DFT results

* trigonal CoSO (P3m1): rev-vdW-DF2 calculated band gap 0.00 eV
* In4Ga2P3As3 (Cm): B3LYP calculated band gap 1.03 eV
* orthorhombic MoHfP<sub>2</sub>(010) slab (Imm2), 5.1 Å thin film: DFT-PBE calculated band gap 0.00 eV
* rhombohedral Al<sub>2</sub>Ga<sub>2</sub>PdGe(11-20) slab (R3m), 8.6 Å thin film: DFT-PBEsol calculated band gap 0.00 eV
* tetragonal ordered Rb<sub>0.5</sub>K<sub>0.5</sub>Cl(110) slab (P4/mmm), 9.4 Å thin film: HSEsol calculated band gap 6.11 eV
* BiSb3SeSTe4, sheet: DFT-PBE calculated band gap 0.68 eV
* rhombohedral ZnSiN<sub>2</sub>(11-20) slab (R3m), 7.7 Å thin film: GLLB-SC calculated band gap 2.76 eV
* rock-salt MgO(110) slab, 4.5 Å thin film: r²SCAN+rVV10 calculated band gap 1.79 eV; vs expt.: bulk MgO (Fm-3m): band gap = 7.8 eV
* Janus SnSSe, two-dimensional (2D) nanosheet, 1-layer-thick film: HSE06@PBE calculated band gap 1.60 eV; vs expt.: SnSSe (alloy, P-3m1): band gap = 1.59 eV (nanostructure, diffuse reflectance)
* cubic inverse perovskite Ca<sub>3</sub>SiO: HSEsol calculated band gap 0.43 eV; vs expt.: Ca3SiO (Pnma): band gap = 0.87 eV (powder, diffuse reflectance)
* pyrite-type CdS2 (Pa-3), (001) surface, 9.4 Å film: PBE+rVV10L calculated band gap 1.09 eV
* orthorhombic ordered W<sub>0.5</sub>Mo<sub>0.5</sub>Se<sub>2</sub> (Pmma): r²SCAN+rVV10 calculated band gap 0.97 eV; vs expt.: W0.5Mo0.5Se2 (monolayer, P63/mmc): optical gap = 1.63 eV (monolayer, 12 K, photoluminescence)